DFT results

Formula & Space group & System & Theory & Remark & Result & observed \\
\hline
chalcopyrite MgSnP2 & - & - & the study of doping limits (r2SCAN+rVV10, against HSE06's band edges) & - & n-type doping limit below the CBM 0.24 eV; EF − EV at the p-type doping limit 0.65 eV; doping limit (lesser of n-type and p-type) 0.24 eV & - \\
monoclinic Ag2HgGeTeS3(010) slab & #8 & - & RPBE & relaxed again to a volume 12% larger than its try's & Ead of H using RPBE 0.44 eV & - \\
tetragonal UNi2Ge2 & #139 & - & r2SCAN+rVV10 & - & mass density 10.44 g/cm3; decomposition energy ΔEd (compound minus competing phases) 15 meV atom⁻¹; cohesive energy Ec 5.31 eV atom⁻¹; N(EF) 0.55 per eV per atom & - \\
monoclinic BiSc3S6 & #11 & - & hybrid DFT (HSE06) & - & calculated energy band gap 2.42 eV & - \\
rhombohedral Fe5Ir4 & #166 & - & DFT (r2SCAN) & - & mass density 14.65 g/cm3; decomposition energy ΔEd (compound minus competing phases) 124 meV atom⁻¹; cohesive energy Ec 5.83 eV atom⁻¹; N(EF) 0.81 per eV per atom & - \\
Ca(SH)I & P63mc & - & hybrid DFT (HSE06) & - & calculated energy band gap 4.76 eV & - \\
tetragonal LiPrTiO4 & #129 & - & hybrid DFT (HSE06) & 4f levels left out & calculated energy band gap 4.06 eV & - \\
rhombohedral CuGeAsSe & #160 & - & DFT (r2SCAN) & - & ΔEf -0.20 eV atom⁻¹ & - \\
rhombohedral KPt2Te3 & #166 & - & r2SCAN+rVV10 & - & bulk modulus K 31 GPa & - \\
rhombohedral Cs6OCl4(12-32) slab & #167 & - & r2SCAN+rVV10 & - & surface energy per unit area 0.26 J/m2 & - \\
tetragonal PdAu3(213) slab & #139 & - & DFT (r2SCAN) & - & surface energy per unit area 1.20 J/m2 & - \\
orthorhombic MoCoB & #62 & - & DFT (r2SCAN) & - & calculated energy band gap 0.00 eV & - \\
Ca8La8Mn7Fe8GeO48 & P1 & - & r2SCAN+U & - & magnetization M 0.76 Bohr magnetons per atom & - \\
zinc-blende MgS & - & - & DFT (r2SCAN) & - & mass density 2.07 g/cm3; decomposition energy ΔEd (compound minus competing phases) 29 meV atom⁻¹; cohesive energy Ec 3.97 eV atom⁻¹ & MgS (Fm-3m): density 2.68 g/cm³ (pycnometry), cohesive energy 185 kcal/mol (298 K) \\
cubic PbGe7 & #215 & - & DFT (LDA) & - & bulk modulus K 62 GPa & - \\
VFe3Al2 & P-3m1 & (0001) surface, slab: large & RPBE & - & Ead of O using RPBE -0.767 eV & - \\
orthorhombic Cu2MgO3 & #59 & - & r2SCAN+U & - & ΔEf -1.54 eV atom⁻¹ & - \\
In4GeS3 & I4/mmm & (001) surface & RPBE & - & Ead of H using RPBE 0.15 eV; RPBE Ead(OH) 0.23 eV; E_ads(H) − E_ads(OH) (RPBE) -0.08 eV & - \\
tetragonal HfAg & #129 & - & DFT (r2SCAN) & - & V/N 19.3 Å^3/atom & - \\
tetragonal Hg7Cd24TaTe32 & #111 & - & hybrid DFT (HSE06) & - & calculated energy band gap 0.00 eV & - \\
Ti3Ta2B6 & Cmmm & (131) surface, slab: large & DFT (r2SCAN) & - & OH adsorption energy (r2SCAN) -1.699 eV & - \\
tetragonal Ag2MgSiSe4 & #121 & - & TASK & - & calculated TASK band gap indirectness (E_dir − Eg) 0.04 eV & - \\
monoclinic Y2MoO6 & #15 & interstitial Li & the study of a defect (r2SCAN, against HSE06's band edges, with one trapped carrier's self-interaction removed) & - & E_f(defect) at EF = (EV + EC)/2 for the most favorable chemical potentials 0.34 eV; E_f(Li_i) at EF = E_VBM + Eg/2 with μ_Li at its elemental value -1.77 eV & - \\
orthorhombic BaCa2(CO3)2F2 & #63 & - & r2SCAN+rVV10 & - & V/N 13.0 Å^3/atom & volume 13.27 Å³/atom (diffraction) \\
hexagonal LuTa7O19 & #188 & - & hybrid DFT (HSE06) & - & calculated minimum direct band gap 4.89 eV; calculated band gap in the presence of spin-orbit coupling 4.67 eV; mass density 8.78 g/cm3; decomposition energy ΔEd (compound minus competing phases) 4 meV atom⁻¹ & - \\
orthorhombic Sr3Ag4Sn4 & #71 & - & r2SCAN+rVV10 & - & V/N 27.2 Å^3/atom & - \\
tetragonal In2SnTe & #122 & In-site Ti & r2SCAN+rVV10, against HSE06's band edges & - & position of the defect's donor level below E_CBM 0.11 eV; energy separation between the deepest defect level and the nearest band edge 0.11 eV & - \\
cubic Ti16Fe15Sb & #225 & - & DFT (r2SCAN) & - & mass density 6.41 g/cm3; decomposition energy ΔEd (compound minus competing phases) 40 meV atom⁻¹; cohesive energy Ec 4.83 eV atom⁻¹; N(EF) 0.69 per eV per atom & - \\
monoclinic Hf4GeSb7 & #6 & - & DFT (r2SCAN) & - & bulk modulus K 96 GPa & - \\
epsilon-Fe3C & - & - & DFT (r2SCAN) & - & V/N 10.2 Å^3/atom & Fe3C (Pnma): volume 9.67 Å³/atom (100 K, diffraction) \\
Ga3Ir(NO2)4(NO3)16 & P1 & - & DFT (r2SCAN) & the magnetic order is undecided & magnetization M 0.03 Bohr magnetons per atom & - \\
Ti4ZnAl11 & P4mm & (114) surface & DFT (r2SCAN) & - & surface energy per unit area 1.50 J/m2 & - \\